zinc indium selenide [I-4] by PBEsol → calculated minimum direct band gap 0.927 eV [expt.: smallest direct gap = 1.82 eV (thiogallate, 300 K, optical)]
In3ScO6 [R3], -2% biaxial strain in the (0001) plane by PBEsol → calculated minimum direct band gap 2.088 eV
WMoS4 [Pm], +2.25% biaxial strain in the (001) plane, other dimensions held by LDA → calculated minimum direct band gap 1.404 eV [expt.: unstrained Mo0.5W0.5S2 (alloy, 2H, P63/mmc): smallest direct gap = 1.94 eV (80 K, reflectance spectroscopy)]
Ge4SSe3 [Pm], biaxially strained by -3% in the (001) plane by PBE0 → calculated minimum direct band gap 1.799 eV